DFT results

- alpha-MoSi2 [I4/mmm]: DFT (r2SCAN) heat of formation -0.47 eV per atom [observed: formation enthalpy -131 kJ/mol (298 K, thermochemical tables)]
- MgSn3 [Pm-3m, cubic]: DFT (r2SCAN) heat of formation 0.09 eV per atom
- YNiAl2 [Cmcm, orthorhombic]: DFT (r2SCAN) heat of formation -0.68 eV per atom
- RbAlP [C2/m, monoclinic]: r2SCAN+rVV10 heat of formation -0.59 eV per atom
- Sr3Ga2N4 [Pnna]: hybrid DFT (HSE06) heat of formation -0.63 eV per atom
- PrScSi [I4/mmm, tetragonal]: DFT (r2SCAN) heat of formation -0.70 eV per atom
- β-Ca3N2: hybrid DFT (HSE06) heat of formation -0.73 eV per atom [observed: Ca3N2 (Ia-3): formation enthalpy -436.4 kJ/mol (298 K)]
- NdCoSi [P4/nmm, tetragonal], NSP calculation: DFT (r2SCAN) heat of formation -0.64 eV per atom
- Sr2Cu5Al5 [Cmmm]: DFT (r2SCAN) heat of formation -0.27 eV per atom
- Ga8SbP7 [F-43m, cubic]: DFT (r2SCAN) heat of formation -0.45 eV per atom
- AgCu2SbTe4 [I-42m, tetragonal]: r2SCANh heat of formation -0.12 eV per atom
- LiNd2S3 [Immm]: DFT (r2SCAN) heat of formation -2.14 eV per atom
- orthorhombic In2Mo3O12: r2SCAN+U heat of formation -1.95 eV per atom
- AgPS [Pnma]: r2SCANh heat of formation -0.18 eV per atom
- LaSiBO5 [P31]: DFT (r2SCAN) heat of formation -3.25 eV per atom
- Ti6TaRh5 [P4/mmm, tetragonal]: DFT (r2SCAN) heat of formation -0.67 eV per atom
- TaSiAs [P4/nmm, tetragonal]: DFT (r2SCAN) heat of formation -0.55 eV per atom
- Ba3In3N5 [C2/c, monoclinic]: DFT (r2SCAN) heat of formation -0.39 eV per atom
- NaMg4Ga [Pmma, orthorhombic]: DFT (r2SCAN) heat of formation -0.03 eV per atom
- Zr3NbC4 [Cmmm, orthorhombic]: DFT (r2SCAN) heat of formation -0.93 eV per atom
- PrPtAl [P-62m, hexagonal]: DFT (r2SCAN) heat of formation -1.08 eV per atom
- K3NaFe2O8 [P-3m1]: r2SCAN+U+rVV10 heat of formation -1.37 eV per atom
- CdInAsS [Pmn2_1, orthorhombic]: DFT (r2SCAN) heat of formation -0.58 eV per atom
- AlGe [P6_3/mmc, hexagonal]: DFT (r2SCAN) heat of formation 0.24 eV per atom
- YZrPt6 [P4/mmm, tetragonal]: DFT (r2SCAN) heat of formation -1.11 eV per atom
- CdAsP [I2_12_12_1, orthorhombic]: DFT (r2SCAN) heat of formation -0.15 eV per atom
- Sc4BS3 [R-3m]: DFT (r2SCAN) heat of formation -1.68 eV per atom
- Sr3Ga2O6 [I4/mmm]: HSEsol heat of formation -2.57 eV per atom
- Be2SnGeP4 [I-4, tetragonal]: DFT (r2SCAN) heat of formation -0.30 eV per atom
- Ca3NiMnO6 [R-3c, rhombohedral]: DFT (r2SCAN) heat of formation -2.59 eV per atom
- Y3InN2 [P63/mmc]: DFT (r2SCAN) heat of formation -1.47 eV per atom
- B2 CoGa [Pm-3m, cubic]: DFT (r2SCAN) heat of formation -0.19 eV per atom [observed: formation enthalpy -71 kJ/mol (B2)]